Computed values

PET-MAD-S 1.6 (machine-learned potential) predicts that YGaN2 [P4/mmm, tetragonal] has an elastic constant C44 of 113.7 GPa, a Poisson's ratio (Hill) of 0.227, a longitudinal sound velocity v_l (polycrystalline) of 7.398 km/s, a polycrystalline shear wave velocity of 4.397 km/s and an elastic Debye temperature θ_D of 623.8 K. Experiment gives GaAl2N3 (alloy, P63mc) a band gap of 4.87 eV (film, optical transmittance and reflectance). PBEsol+D3 predicts that GaAl2N3 [P3m1, trigonal] (P3m1-type order, 33% pairs of dissimilar atoms) has a theoretical band gap E_g of 3.3 eV. PBE gives vanadium monoxide (VO) [R-3m, rhombohedral] (uniaxial [0001] strain of -0.5%) a maximum local spin moment of 1.878 μB, an E_strain of 0.201 meV atom⁻¹ and a uniaxial stress (+ tensile, − compressive) of -1.005 GPa. PBE+D3(BJ) predicts that InGaSeTe [P3m1, trigonal] ([0001], [11-20] shear strain component = +2.25%) has a mean nearest-neighbor separation of 2.641 Å, a minimum first-shell coordination distance d_min of Te of 2.675 Å and a distance from tellurium to the furthest atom in its first coordination sphere of 2.806 Å.